According to HSE06 hybrid DFT, Si2OCl6 (space group C2/c) has a calculated band gap Eg of 7.19 eV.
At the r2SCAN meta-GGA level, cubic Ni₃ZnLi₂O₈(100) surface (space group P2₁3, #198) (on: anion) shows a H adsorption energy at an anion site of -2.39 eV.
At the r2SCAN meta-GGA level, monoclinic Hf₆CsO₁₁N (space group C2/c, #15) shows a modulus of rigidity (G) of 23 GPa and a Young's modulus of 58 GPa.
According to r2SCAN meta-GGA, tetragonal Pd₂₀Mg₃Si₆(001) surface (space group I4/mmm, #139) (remark: on the Pd side of (001), next to Pd) has a r2SCAN activation energy for dissociation of adsorbed H₂ of 0.10 eV, a final-state energy for H₂ dissociation onto adjacent sites (r2SCAN) of -0.71 eV and a TS energy for H₂ bond scission calculated with the r2SCAN meta-GGA of -0.08 eV.
According to r2SCAN meta-GGA, orthorhombic LaCaSi₂(001) surface (space group Pmmn, #59) has a workfunction of 1.93 eV.
According to HSE06 hybrid DFT, orthorhombic Al₂MgAs₂Te (space group Cmc2₁, #36) has a calculated band gap Eg of 2.70 eV.
According to r²SCAN+rVV10, CsW4Ni20Cu4Te4 (space group P4/mmm) has a net spin moment of 0.00 μB per atom.
According to r2SCAN meta-GGA, orthorhombic TaCaO₃ (space group Pnma, #62) has a ΔHf of -3.08 eV/atom.
According to r2SCAN meta-GGA, Hf4TaN5 (space group I4/m) has a theoretical density of 14.07 g/cm³, an energy relative to the most stable decomposition products of 97 meV per atom, a cohesive energy per atom of 7.44 eV/atom and a DOS(EF) of 0.22 per eV per atom.
At the r2SCAN meta-GGA level, monoclinic AgSi₂P₃ (space group Cc, #9) shows a theoretical density of 3.67 g/cm³, an energy relative to the most stable decomposition products of 8 meV per atom and a cohesive energy per atom of 3.88 eV/atom.
According to r²SCAN+rVV10, orthorhombic InMg₂LiTe₄(230) surface (space group Pmn2₁, #31) has a surface energy σ of 0.41 J/m2.
According to r2SCAN meta-GGA, α-trizinc diphosphide has a cell volume per atom of 18.3 Å^3/atom. In experiments on Zn3P2 (P42/nmc), the volume is 18.59 Å³/atom (diffraction).